Zn6CdS7 in R3m, under +1.8% shear between [11-20] and [0001] by PBE0 -> theoretical Eg (direct) 3.418 eV, strain-induced change in total energy 0.559 meV atom⁻¹, shear stress τ 0.483 GPa
BeNaAs in P4/nmm by HSE06 -> theoretical Eg (direct) 2.067 eV
RhRbO2 in R-3m by M11-L -> theoretical Eg (direct) 3.121 eV
Ag2CaGeS4 in I222 by HSE06 -> theoretical Eg (direct) 1.745 eV
BaSrSi in F-43m by HSE06 -> theoretical Eg (direct) 0.595 eV
CaC2N2Se2 in C2/c by HSE06 -> theoretical Eg (direct) 4.132 eV
ordered TcAs1.5P2.5 in P1 by HISS -> theoretical Eg (direct) 1.376 eV, hole effective mass (harmonic mean over directions) 0.578 m0
Tl3CuP2Te2 in P-4m2 by HSE06 (remark: doubtful: the k-points may have missed a band edge, or a crossing of bands) -> theoretical Eg (direct) 0.183 eV
MgTe in P4_2/mnm by HSE06 -> theoretical Eg (direct) 3.250 eV; vs expt.: MgTe (F-43m): band gap 3.6 eV
Bi2Sn2O7 in C2/m by PBEsol+D3 -> theoretical Eg (direct) 1.827 eV
2H-SnS2, uniaxial strain ε = +2.4% along [11-20] by HSE06+D3(BJ) -> theoretical Eg (direct) 2.722 eV, strain-induced change in total energy 4.805 meV atom⁻¹, uniaxial stress (+ tensile, − compressive) 2.902 GPa; vs expt.: unstrained SnS2 (CdI2 type, P-3m1): smallest direct gap 2.88 eV (single crystal, forbidden direct transitions, optical absorption)
Y2ScInN4 in Cmmm, -3% uniaxial strain along [010] by rVV10 -> theoretical Eg (direct) 0.759 eV
SiSe2 in Ibam, P = 6 GPa by HSE06+D3(BJ) -> theoretical Eg (direct) 2.401 eV
ZnIn2TiO6 in R3, -4.5% uniaxial strain along [0001], other dimensions held by r2SCANh -> theoretical Eg (direct) 4.089 eV
YGaCO in R-3m by LDA -> theoretical Eg (direct) 1.705 eV
Al4In3P3As4 in R3m by HSE12s -> theoretical Eg (direct) 1.705 eV
Zr2Pt2GeSi in R3m by HSE06 -> theoretical Eg (direct) 2.116 eV
AgCNS in R3m, +1.5% uniaxial strain along [1-100], other dimensions held by r²SCAN -> theoretical Eg (direct) 2.985 eV
NiAs-type MgSe in P63/mmc by MVS -> theoretical Eg (direct) 4.073 eV; vs expt.: MgSe (zinc blende, F-43m): band gap 4.05 eV (300 K)
BaSbBiO6 in P312 by MS-PBEl -> theoretical Eg (direct) 2.086 eV
PtTiSi in F-43m, P = 8 GPa by HSE06 -> theoretical Eg (direct) 2.737 eV
K2ZnGeCl6 in R3 by PBEsol -> theoretical Eg (direct) 3.474 eV
AlCdSbSe in R3m, biaxially strained by -1.2% in the (0001) plane by LDA -> theoretical Eg (direct) 0.345 eV
GaS in R-3m by rev-vdW-DF2 -> theoretical Eg (direct) 1.317 eV; vs expt.: GaS (3-layer polytype, R-3m): band gap 2.55 eV (film, room-temperature photoluminescence)
ordered Hg0.4Zn0.6S0.4Te0.6 in R3m by PBE0+SOC -> theoretical Eg (direct) 0.447 eV
SbOBr in P4/nmm by HSE06 (remark: doubtful: it relaxed to a cell whose proportions differ from the given one's by over 8%) -> theoretical Eg (direct) 3.413 eV
ZnAg2SiS4 in Pmn2_1, biaxially strained by -2% in the (001) plane by HSE06 -> theoretical Eg (direct) 2.604 eV; vs expt.: unstrained ZnAg2SiS4 (Pc): optical gap 3.28 eV (at an unstated temperature, by diffuse reflectance spectroscopy)
SnLaSbS6 in P312 by HSE06 -> theoretical Eg (direct) 1.992 eV, hole effective mass (harmonic mean over directions) 1.400 m0
B2NP in R3m by QSGW -> theoretical Eg (direct) 2.719 eV
AlYSe3 in P3m1 by r2SCAN+rVV10 -> theoretical Eg (direct) 1.428 eV
Al2B4N3P3 in C222, uniaxial strain ε = +1.5% along [100] by PBEsol -> theoretical Eg (direct) 0.573 eV
GaBa2O3Cl in P4/nmm, same cell size and shape as Ba2ScO3Cl by DD-RSH-CAM -> theoretical Eg (direct) 4.572 eV